Within B3LYP, ordered PbS<sub>0.75</sub>Se<sub>0.25</sub> (space group Pm) is found to have a calculated energy band gap of 1.37 eV.
ordered Ge<sub>0.5</sub>Si<sub>0.5</sub>O<sub>2</sub> (space group C2) (+2.4% uniaxial strain along [100]) was studied in SevenNet-l3i5 (machine-learned potential), where its average volume per atom equals 16.6 Å³ per atom.
Within PBE+U, NaNi2P2O8 (space group P21/c) is found to have an E<sub>f</sub> of -2.15 eV atom⁻¹.
Within PBEsol, MgMoO<sub>3</sub> (space group Cmcm) is found to have a calculated density of 5.727 g cm⁻³, an average distance from each atom to its closest neighbor of 2.038 Å, a lattice parameter a of 2.730 Å, a unit cell dimension b of 9.793 Å, a unit cell dimension c of 7.299 Å and an average distance from the Mg site to its 8 nearest neighbors of 2.244 Å.
A sheet of Al2SeS was studied in HSE06@PBE (remark: doubtful), where its electron affinity (EA) equals 3.55 eV.
ordered Cd<sub>0.2</sub>Hg<sub>0.8</sub>Te (space group I-4m2) was studied in PET-OMat-S+D3(BJ) (machine-learned potential), where its E<sub>f</sub> equals -0.14 eV atom⁻¹.
A sheet of SnSe2 was studied in r2SCAN, where its IP equals 6.36 eV.
When unstrained MnAu2 (tetragonal, I4/mmm) is measured, the saturation moment per atom is 1.16 μB (in a saturating field, field-induced ferromagnetic state, extrapolated to infinite field and 0 K, magnetization). Within revPBE, MnAu2 (space group I4/mmm) (+3% biaxial strain in the (001) plane) is found to have a magnetization M of 1.34 Bohr magnetons per atom.
Within PBE+D3(BJ), TaSnSe<sub>4</sub> (space group P-3m1) (+3% biaxial strain in the (0001) plane, other dimensions held) is found to have a N(E) within ~0.2 eV of E<sub>F</sub> of 0.404 states/eV per atom, a strain energy E<sub>s</sub> of 19.23 meV atom⁻¹ and an average in-plane stress (tensile positive) of 4.108 GPa.
CdPb<sub>3</sub>TeSe<sub>3</sub> (space group Cm) (on the lattice of Pb3GeTeSe3) was studied in PBE, where its N(E) within ~0.2 eV of E<sub>F</sub> equals 0.031 states/eV per atom.
Experiment gives VNi2 (Immm) a = 2.559, b = 3.549, c = 7.641 Å (diffraction, on the paper's own axes). Within PBE, Pt2Mo-type VNi<sub>2</sub> (space group Immm) (at 3 GPa) is found to have a lattice parameter a of 2.522 Å, a unit cell dimension b of 3.550 Å, a unit cell dimension c of 7.577 Å, a calculated density of 8.242 g cm⁻³, an average distance from each atom to its closest neighbor of 2.511 Å and a shortest Ni–neighbor distance in the first coordination shell of 2.508 Å.
Ag<sub>5</sub>Pb<sub>2</sub>O<sub>6</sub> (space group P-31m) was studied in SevenNet-0 (machine-learned potential), where its E<sub>f</sub> equals -0.51 eV atom⁻¹.